Simulation summary

WAlN2 (space group P3m1, no. 156) / SevenNet-0 (machine-learned potential) (remark: without LO-TO splitting) / maximum zone-center phonon frequency (no LO-TO splitting): 731 1/cm
Mg2Ag (space group I4/mmm, no. 139) / PBEsol / bulk modulus: 54 GPa
beta-Nb2N, (10-10) facet, slab thickness = 9.1 Å / r2SCAN / mean density of states in a window of roughly ±0.2 eV centred on EF: 0.641 states/eV per atom
AlAs, (110)-cut slab, ~10 Å thick, outermost As replaced by P / PBE / calculated minimum vertical band gap: 1.271 eV
ordered GeSe0.5Te0.5 (space group Cm, no. 8), neutral Se antisite on the Te site (site 1 of 3), 36-atom host supercell / LDA / calculated largest energy gap near the Fermi level: 0.344 eV / calculated gap between the highest occupied and lowest unoccupied levels: 0.344 eV
trirutile MgTa2O6 / HSE06@PBE / calculated VBM–CBM gap: 4.8 eV [experiment: band gap 4.28 eV (absorption edge in optical transmission)]
zinc-blende CdO, (110) facet, slab thickness = 10.8 Å / RPBE / electron affinity χ: 5.1 eV
LiZnPS4 (space group I-4), (100) surface, 8.6 Å film / HSE06@PBE / calculated VBM–CBM gap: 3.9 eV [experiment: bulk LiZnPS4 (I-4): optical gap 3.38 eV (at an unstated temperature)]
ordered AlP0.5As0.25Sb0.25 (space group R3m, no. 160), (11-20) facet, slab thickness = 8.1 Å / HSE06 / electron affinity χ: 4.0 eV
chalcopyrite ZnGeP2 (space group I-42d), (110) surface, 3.9 Å film / PBE+D3(BJ) (remark: doubtful: it includes the strain energy of another functional's geometry) / surface energy: 0.8 J/m^2
CoFe (space group C2/m, no. 12), neutral missing Co atom (14-fold site), 24-atom cell, Co-rich growth conditions / PBE / formation enthalpy: 1.7 eV
orthorhombic Ti3Sn / PET-MAD-S 1.6 (machine-learned potential) / E_f: -0.3 eV per atom
Cu2MnSnS4 (space group Fmm2, no. 42) / PBE / mean density of states in a window of roughly ±0.4 eV centred on EF: 0.167 states/eV per atom / spin polarisation near the Fermi level: 14.65 % / maximum local spin moment: 4.024 μ_B [experiment: Cu2MnSnS4 (I-42m): ordered moment 4.28 μB (single crystal, for Mn, 2 K, single-crystal neutron diffraction)]
KInBr2 (space group P-3m1, no. 164), neutral In antisite on the K site, 36-atom host supercell / HSE06 / calculated largest energy gap near the Fermi level: 3.240 eV / calculated gap between the highest occupied and lowest unoccupied levels: 3.240 eV
GeTiO4 (space group P-421m, no. 113) / r2SCAN / E_f: -2.6 eV per atom
hexagonal GaP, (10-10) facet, slab thickness = 13.4 Å / PBE / calculated minimum vertical band gap: 1.504 eV [experiment: GaP (P63mc): band gap 2.19 eV (nanostructure, film, 10 K, photoluminescence excitation)]
WS2 (space group P63/mmc, no. 194), 2D sheet, 1 monolayer / LDA / directionally averaged hole effective mass (harmonic mean): 0.418 m0
Te11Se (space group P1, no. 1), neutral Se antisite on the Te site (site 1 of 6), 36-atom host supercell / r2SCAN / calculated largest energy gap near the Fermi level: 0.597 eV / calculated gap between the highest occupied and lowest unoccupied levels: 0.597 eV
VOClBr (space group Imm2), sheet, 2 layers / PBE+D3(BJ) / cleavage energy: 0.3 J/m^2
CaI2 (space group Pnnm) / r2SCAN / lattice parameter a: 7.146 Å / lattice constant b: 7.600 Å / unit cell dimension c: 4.628 Å / density: 3.883 g/cm3 / mean nearest-neighbour distance: 3.134 Å / average distance between I and its 3 nearest neighbours: 3.147 Å [experiment: CaI2 (P-3m1): density 4 g/cm³ (298 K)]
CuGaS2 (space group Pmn21), (100) surface, 7.5 Å film / r2SCAN+D3(BJ)-ATM / electron affinity χ: 3.9 eV
ThOs2Si2 (space group I4/mmm, no. 139), Co atom occupying an Os lattice site, 1 out of 10 / PBEsol / energy of substitution: -0.2 eV
stishovite (SiO2), (100) facet, slab thickness = 10.6 Å / PBE / VBM depth below vacuum: 8.6 eV [experiment: SiO2 (amorphous): ionisation energy 9.4 eV]
SrCaPt2Cd (space group Imm2), (010) surface, 8.8 Å film / PBEsol / electron work function: 3.3 eV
ordered Cs0.5Rb0.5H (space group R-3m, no. 166), neutral Rb antisite on the Cs site, relative to the pure elements, supercell of 28 atoms / PBEsol / formation enthalpy: 0.0 eV
Rh (space group P63/mmc), neutral O interstitial, 36-atom cell / PBEsol / maximum host-atom displacement Δr_max: 0.305 Å
AlSb (space group Cmc21), Si substituting for Al, under +1.2% of biaxial strain in the (11-20) plane, 1 in 16 / PBE / lattice parameter a: 4.358 Å / lattice constant b: 7.702 Å / unit cell dimension c: 7.320 Å / mean dopant-site bond length (CN = 4): 2.710 Å / lattice volume change on a per-atom basis: -0.122 %
Co2ZrSi2 (space group I4/mmm), (100) surface, 3.7 Å film / rev-vdW-DF2 / electron work function: 4.8 eV
InGaS2 (space group R3m), sheet, 1 layer / LDA (remark: doubtful: it includes the strain energy of another functional's geometry) / E_f: -0.6 eV per atom
Ga2AlN3 (space group Cm, no. 8), S atom occupying a N lattice site (site 5 of 6), S doping level: 5.56% / PBE / lattice parameter a: 11.93 Å / lattice constant b: 3.229 Å / unit cell dimension c: 7.680 Å / mean dopant-site bond length (CN = 4): 2.288 Å / lattice volume change on a per-atom basis: 4.543 %
HfZrN2 (space group P4/mmm), (110) surface, 4.5 Å film / PBE / electron work function: 2.6 eV
InGaS3 (space group Cm), (010) surface, 7.7 Å film / PBE+D3 / calculated VBM–CBM gap: 1.9 eV [experiment: bulk InGaS3 (P61): band gap 2.73 eV (imaging spectroscopic ellipsometry)]